DFT results

We ran DFT (PBEsol) on a (11-20)-oriented surface of hexagonal N2 Nb1 Zr1 in P-6m2 (7.6 Å film) and found that its calculated VBM–CBM gap is 0.00 eV.

We ran DFT (PBEsol) on a (110) film of CoTi (about 8 Å thick, with Ga for the outermost Ti) and found that its average distance from each atom to its closest neighbor is 2.434 Å, its thickness between the outermost atoms is 6.142 Å and its distance from a substituent to the closest unsubstituted atom of the slab is 2.543 Å.

We ran r2SCAN meta-GGA on a (11-20)-oriented surface of rhombohedral ordered Ba0.5Sr0.5O in R-3m (5.7 Å film) and found that its E_surf is 1.22 J/m².

We ran BKS (force field) on stishovite (silicon(IV) oxide) in P42/mnm and found that its V/N is 7.6 Å³/atom. In the lab, it shows a volume of 7.75 Å³/atom (diffraction).

We ran PET-MAD-S 1.6 (machine-learned potential) on orthorhombic Hf1 N4 Ti1 Zr2 in Cmmm and found that its bulk elastic modulus is 219 GPa.

We ran PET-OMat-S+D3(BJ) (machine-learned potential) on Ga8Se7S in P3m1 and found that its C44 is 8.80 GPa.

When Ru2Sb2TeS in P21 is calculated with PET-OMat-S (machine-learned potential), the bulk elastic modulus is 117 GPa.

We ran DFT (PBEsol) on rhombohedral Au1 P2 Tl1 in R3m and found that its cell parameter a is 4.040 Å and its cell length c is 20.03 Å.

When a neutral C interstitial in Pt in R-3m (under +2.4% of biaxial strain in the (111) plane, 27-atom cell) is calculated with DFT-LDA, the N(E) within ~0.4 eV of EF is 1.297 states/eV per atom.

When a (110)-oriented surface of zinc-blende gallium monophosphide in F-43m (7.7 Å film) is calculated with HSE06@PBE, the calculated VBM–CBM gap is 1.88 eV. In the lab, bulk GaP (F-43m) shows a band gap of 2.27 eV.

When rock-salt scandium(III) nitride in Fm-3m is calculated with r2SCANh, the calculated widest DOS gap near the Fermi level EF is 0.935 eV and the calculated E_LUMO − E_HOMO is 0.935 eV. When it is measured, the band gap is 0.9 eV.

When BaAg2O2 in I41/amd is calculated with DFT (PBEsol), the V/N is 18.2 Å³/atom.

When In_{Zn} (site 2 of 5) in trigonal Cd1 O6 Zn5 in P3m1 (20% In) is calculated with DFT (PBEsol) (remark: doubtful), the total magnetic moment per cell is 0.002 μ_B and the maximum site-projected spin moment is 0.001 μ_B.

When monoclinic Ge2 N4 Sn1 in P21/m is calculated with MACE-MPA-0+D3(BJ) (machine-learned potential), the ΔEf is -0.08 eV per atom.

We ran BLYP on the (110) surface of TiFeSb in F-43m (10.4 Å film) and found that its electron work function is 3.43 eV.

We ran PBE+D3(BJ) on a sheet of InTe in R3m (1 layer) and found that its ionization potential (IP) is 5.46 eV.